[DFT (r2SCAN)] Lu2Mg2O5 in Cmcm: volume = 11 Å³ per atom
[HSE06, as a correction to r²SCAN+rVV10] aluminum orthovanadate (AlVO4) in C2/m, (1 0 0) face: ionisation energy by HSE06 = 10.47 eV, electron affinity by HSE06 = 6.64 eV
[hybrid DFT (HSE06)] yttrium orthoaluminate perovskite: computed band gap = 7.4 eV
[DFT (r2SCAN)] Fe6Ge2B in P-62m: volume = 11 Å³ per atom
[r²SCAN+rVV10] IrOsSbTeSeS in Pca21: volume = 19 Å³ per atom
[DFT (r2SCAN)] Zr2Cu2GeSi in P21/m: volume = 16 Å³ per atom
[r²SCAN+U] Na2Ni2Mo3O12 in P-1: net magnetic moment = 0.0 μB per atom
[hybrid DFT (HSE06)] hexagonal yttrium oxide sulfide: computed band gap = 4.2 eV [experimental value: band gap = 4.8 eV]
[DFT (r2SCAN)] monoclinic MoO2 in P21/c: formation energy = -2.1 eV per atom [experimental value: formation enthalpy = -587.3 kJ/mol (monoclinic, 298 K)]
[DFT (r2SCAN)] CeThO4 in I41/amd: shear modulus = 83 GPa, Young's modulus = 218 GPa
[DFT (r2SCAN)] beta-NaFeO2-type zinc germanium nitride, (1 1 0) face: ionization potential = 5.1 eV
[DFT (r2SCAN)] Zr5Ge3Te in P21/c: formation energy = -0.9 eV per atom